Calculated properties

formula & space group & theory & remark & result & experiment \\
\hline
Sr2CoO3Cl & P21/m & r2SCAN+U+rVV10 & - & formation energy -2.4 eV per atom & - \\
PbKIF4 & I4mm & HSE06 & - & calculated band gap 2.8 eV & - \\
KFe2S2 & I4/mmm & LDA & - & volume 16 Å³ per atom & - \\
Pb3BaBr4F4 & P4mm & r2SCAN+rVV10 & - & bulk modulus 50 GPa & - \\
YKGeS4 & P21/m & r2SCAN+rVV10 & - & density 3.16 g/cm³; energy above competing phases 11 meV/atom; cohesive energy 4.55 eV/atom & - \\
Cu3Sb4O6F6 & I23 & PBE & - & largest atomic moment 0.69 μB; magnetisation 0.12 T; size of the spin polarisation at Fermi level 27 %; lead of parallel spins over the best other order 8 meV per magnetic atom & - \\
MnVGe & P-62m & r2SCAN & - & magnetic moment 0.5 μB per atom & - \\
ordered AuIn0.5Ga1.5 & Pn-3m & r2SCAN & - & magnetic moment 0.0 μB per atom & - \\
WVNaCl6 & P312 & r2SCAN+U+rVV10 & - & magnetic moment 0.0 μB per atom & - \\
KBiO2 & C2/c & PBE & - & volume 20 Å³ per atom & volume = 18.92 Å³/atom (diffraction) \\
MnLiGeF7 & P3 & r2SCAN+rVV10 & - & density 3.99 g/cm³; cohesive energy 4.42 eV/atom & - \\
Tl5Se2Cl & I4/mcm & r2SCAN+rVV10 & - & volume 29 Å³ per atom & - \\
AgPt2Re & R-3m & r2SCAN & - & volume 15 Å³ per atom & - \\
Mg2H3(BH4) & R-3m & r2SCAN & - & formation energy -0.2 eV per atom & - \\
CrGeTe3 & R-3 & r2SCAN+rVV10 & - & formation energy -0.3 eV per atom & - \\
BiBaO2Br & C2/m & vdW-DF3-opt2 & - & calculated band gap 3.4 eV & - \\
LuO(OH) & Pnma & PBEsol & - & formation energy -2.7 eV per atom & - \\
Mg4CsAs3 & P4/mmm & r2SCAN+rVV10 & - & density 3.56 g/cm³; energy above competing phases -16 meV/atom; cohesive energy 2.98 eV/atom & - \\
Ag2BaGeS4 & I-42m & HSE06 & - & calculated band gap 1.7 eV & band gap = 2.02 eV (tetragonal) \\
Mn7SrO12 & Im-3 & r2SCAN & - & volume 10 Å³ per atom & - \\
MgO4 & I41/a & r2SCAN & the magnetic order is undecided & largest atomic moment 0.33 μB; magnetisation 0.00 T; lead of parallel spins over the best other order 0.0 meV per magnetic atom & - \\
BaPa2O6 & Immm & HSE06 & - & calculated least direct gap 4.24 eV; calculated band gap with spin-orbit coupling 4.08 eV & - \\
BiY4O4Cl & C2/m & r2SCAN+rVV10 & - & magnetic moment 0.0 μB per atom & - \\
Au3RbSe2 & P-3m1 & r2SCANh & - & calculated least direct gap 2.84 eV; density 7.67 g/cm³ & - \\
Cs2NaVO4 & P21/m & r2SCAN & - & shear modulus 16.5 GPa; Young's modulus 43 GPa & - \\
P4S5I2 & P1 & r2SCAN+D4 & - & calculated least direct gap 1.81 eV & - \\
CoRbCl3 & Pm-3m & HSE06 & - & magnetic moment 0.0 μB per atom & - \\
MgZrI4 & P3m1 & r2SCAN & - & volume 34 Å³ per atom & - \\
CrPtLiO4 & Imma & PBEsol & - & formation energy -1.5 eV per atom & - \\
Co3MnSc2 & R-3m & r2SCAN & - & formation energy -0.3 eV per atom & - \\
Sn2CoMnTh & I4/mmm & r2SCAN & - & density 9.13 g/cm³; cohesive energy 4.38 eV/atom; states at Fermi level 0.519 per eV per atom & - \\
OsBa2O5 & P4/mmm & r2SCAN & - & largest atomic moment 0.72 μB; magnetisation 0.00 T; lead of parallel spins over the best other order -115.6 meV per magnetic atom & - \\